Computed values

## Y<sub>6</sub>Bi<sub>17</sub>HfO<sub>36</sub> [P1]
r2SCAN results
V/N: 17.2 Å3/atom

## CuGeAsS [Pmm2]
r2SCAN results
V/N: 20.3 Å3/atom

## NiCu<sub>8</sub> [I4/mmm]
r2SCAN results
V/N: 11.3 Å3/atom

## Na2BrCl [R-3m]
r2SCAN+rVV10 results
V/N: 23.6 Å3/atom

## La4Au [I4/m]
PBEsol results
V/N: 30.9 Å3/atom

## MnAl<sub>3</sub> [P-6m2]
r2SCAN results
V/N: 14.9 Å3/atom

## Cu<sub>2</sub>ZnSiSe<sub>2</sub>S<sub>2</sub> [Pc]
r2SCAN results
V/N: 19.5 Å3/atom

## Be16Si16BiAs15P16 [P1]
r2SCANh results
V/N: 17.9 Å3/atom

## YCI [C2/m]
rev-vdW-DF2 results
V/N: 24.4 Å3/atom
observed: volume = 24.03 Å³/atom (diffraction)

## YRhO<sub>3</sub> [Pnma]
PBEsol results
V/N: 11.2 Å3/atom

## Ta<sub>3</sub>Se<sub>4</sub> [R-3]
r2SCAN+rVV10 results
V/N: 22.8 Å3/atom

## Ca2Ir2Zn [Immm]
PBEsol results
V/N: 20.0 Å3/atom

## Mo<sub>4</sub>O<sub>11</sub> [Pc]
r2SCAN+U results
V/N: 15.4 Å3/atom
observed: Mo4O11 (Pna21): volume = 15.03 Å³/atom (diffraction)

## RuAsTe [P2<sub>1</sub>/c]
r2SCANh results
V/N: 19.7 Å3/atom

## AlGeSe<sub>3</sub> [R-3]
r2SCAN+rVV10 results
V/N: 23.2 Å3/atom

## MnCo<sub>5</sub>Ga<sub>2</sub> [R-3m]
r2SCAN results
V/N: 11.5 Å3/atom

## Zr<sub>4</sub>Rh<sub>2</sub>N [Fd-3m]
r2SCAN results
V/N: 17.0 Å3/atom

## LiCu7Sb8F48 [Fm-3m]
r2SCAN results
V/N: 16.3 Å3/atom

## Cu<sub>2</sub>SiTe<sub>3</sub> [Cc]
HSE06 results
V/N: 26.3 Å3/atom

## beta-SiB<sub>3</sub>
r2SCAN+rVV10 results
V/N: 10.2 Å3/atom

## Ag16In8B8SeS31 [P1]
r2SCAN results
V/N: 20.3 Å3/atom

## Co<sub>2</sub>Ge [Pnma]
r2SCAN results
V/N: 11.3 Å3/atom

## BaCrN2 [P4/nmm]
r2SCAN results
V/N: 15.0 Å3/atom

## KNaO [P4/nmm]
r2SCAN+rVV10 results
V/N: 15.9 Å3/atom